First-principles data

Q: What does DFT (r2SCAN) give for tetragonal Y₂Pt₄InGa₃ (P-4m2, #115)?
A: The density of electronic states g(E) within roughly 0.4 eV on either side of the Fermi level is 0.467 states/eV per atom.

Task: estimate the DFT (r2SCAN) result for Cu5Co3Ni6 (Cm).
Answer: ΔEf 0.08 eV atom⁻¹

Task: estimate the DFT (r2SCAN) result for TiNbCN (C2/m).
Answer: lattice constant a 9.773 Å, b lattice parameter 4.368 Å and lattice constant c 8.752 Å

Q: What does DFT (PBEsol) give for the (010) surface of FeCo6Ga5 (Cmmm) (6.0 Å film)?
A: The magnetic moment per atom is 0.54 μ_B/atom.

Q: What does hybrid DFT (HSE06) give for neutral antisite Cu on the Al sublattice (8-fold site) in orthorhombic SrCu₂Al₃ (Cmcm, #63) (24-atom cell)?
A: The density of electronic states g(E) within roughly 0.4 eV on either side of the Fermi level is 0.270 states/eV per atom.

Q: What does MACE-MPA-0 (machine-learned potential) give for tetragonal silicon diselenide (I-42d, #122)?
A: The bulk modulus B0 is 23 GPa.

Task: estimate the r²SCAN+D3(BJ) result for a Sc-for-Zn substitution in zinc blende ZnSe (F-43m, #216) (1 in 16) (remark: doubtful).
Answer: total spin moment per cell 0.926 μ_B and maximum atom-resolved spin moment 0.550 μ_B

Q: What does hybrid DFT (HSE06) give for a (100) film of Ba2Ag (about 12 Å thick)?
A: The density of electronic states g(E) within roughly 0.2 eV on either side of the Fermi level is 0.766 states/eV per atom.

Q: What does DFT (r2SCAN) give for a neutral Zn vacancy (site 1 of 2) in Mg3Zn3S5Se (Cm) (36-atom cell, from the pure elements)?
A: The E_form is 4.77 eV.

Q: What does DFT (r2SCAN) give for Mn (Fm-3m)?
A: The density of electronic states g(E) within roughly 0.4 eV on either side of the Fermi level is 1.326 states/eV per atom.

Q: What does PET-MAD-S 1.6 (machine-learned potential) give for cubic Fr₂TlRhF₆ (Fm-3m, #225)?
A: The mean atomic volume is 20.1 A^3/atom.

Q: What does DFT (PBEsol) give for a (11-20)-oriented surface of rhombohedral Ca₂LaZn₂Ga₂ (R-3m, #166) (4.4 Å film)?
A: The work function Φ is 3.22 eV.

Task: estimate the r²SCAN+D3(BJ) result for a neutral O vacancy (next to 1 In and 2 Sn) in In2Ga2SnO8 (C2/m) (39-atom cell, from the pure elements).
Answer: E_form 3.99 eV

Task: estimate the DFT (r2SCAN) result for trigonal V₄CP₂N (P-3m1, #164).
Answer: density of electronic states g(E) within roughly 0.4 eV on either side of the Fermi level 0.599 states/eV per atom

Q: What does hybrid DFT (HSE06) give for neutral antisite Ta on the Mo sublattice (next to 6 Se) in trigonal Ta₂Mo₂Se₅Te₃ (P3m1, #156) (36-atom cell, from the pure elements) (remark: doubtful: it includes the strain energy of another functional's geometry)?
A: The E_form is -0.87 eV.

Q: What does PBEsol+DMFT give for tetragonal Hf₂TaRu (P4/mmm, #123)?
A: The largest local d moment surviving at long times in the paramagnet is 0.000 μ_B, the maximum instantaneous local moment of a d shell is 1.464 μ_B and the mass enhancement m*/m is 1.017.

Measurements on undoped ZnTe (F-43m) find a band gap of 2.39 eV (2 K).
Q: What does hybrid DFT (HSE06) give for a W-for-Zn substitution in cubic zinc telluride (1 in 16) (remark: doubtful)?
A: The calculated largest energy gap near the Fermi level is 1.248 eV.

Task: estimate the DFT (PBEsol) result for monoclinic Ag₄TaVP₂O₁₂ (Cm, #8).
Answer: mean atomic volume 12.8 A^3/atom

Task: estimate the N12 result for cubic Cs₂RbFeF₆ (Fm-3m, #225).
Answer: maximum atom-resolved spin moment 4.064 μ_B

Task: estimate the DFT (PBEsol) result for a Si-for-Al substitution in triclinic MgAu₈Al₂ (P-1, #2) (1 in 6) (remark: doubtful).
Answer: ΔE_sub 1.40 eV

Q: What does PET-OMAD-S (machine-learned potential) give for monoclinic Ga₂AlInAs₂Sb₂ (C2/m, #12)?
A: The mean atomic volume is 27.5 A^3/atom.

Task: estimate the DFT-LDA result for a (110)-oriented surface of tetragonal RhCo (I4₁/amd, #141) (9.0 Å film).
Answer: work function Φ 4.84 eV

Q: What does DFT (PBEsol) give for a Zr-for-Hf substitution (14-fold site) in monoclinic Hf₄NiGe₄ (C2/m, #12) (1 in 12)?
A: The density of electronic states g(E) within roughly 0.4 eV on either side of the Fermi level is 0.447 states/eV per atom.

Q: What does DFT (r2SCAN) give for a (101)-oriented surface of tetragonal ordered Hf₂Sn₀.₅Ge₀.₅ (P4/mcc, #124) (6.3 Å film)?
A: The work function Φ is 3.56 eV.

Q: What does rMS-RPBEl give for a (101)-oriented film of FeAu₄ (about 8 Å thick ({551} on the underlying cubic axes), with Hg for the outermost Au)?
A: The magnetic moment per atom is 0.64 μ_B/atom.

Q: What does DFT (PBEsol) give for monoclinic Na₆LaLuAs₄ (C2/m, #12)?
A: The mean atomic volume is 22.5 A^3/atom.

Q: What does DFT (PBEsol) give for W5Mo (P4/mmm)?
A: The calculated bandgap energy is 0.00 eV.

Task: estimate the OFR2 result for CeNiAlSi3 (Cmcm) (remark: doubtful: it includes the strain energy of another functional's geometry).
Answer: ΔEf -0.47 eV atom⁻¹

Q: What does r²SCAN+D3(BJ)-ATM give for a neutral P vacancy (site 2 of 8) in trigonal ordered Ga₀.₁₂₅Al₀.₈₇₅P (P3m1, #156) (48-atom cell, from the pure elements)?
A: The E_form is 4.63 eV.

Q: What does TM give for orthorhombic MgLaCd (Cmcm, #63)?
A: The density of electronic states g(E) within roughly 0.4 eV on either side of the Fermi level is 0.696 states/eV per atom.

Q: What does HSEsol give for N substituting for C (site 3 of 5) in Si6C5Ge (Pm) (1 in 10)?
A: The density of electronic states g(E) within roughly 0.4 eV on either side of the Fermi level is 0.102 states/eV per atom.

Q: What does hybrid DFT (HSE06) give for orthorhombic Ca₂Zn₄Ga₃Al (C222, #21)?
A: The density of electronic states g(E) within roughly 0.4 eV on either side of the Fermi level is 0.296 states/eV per atom.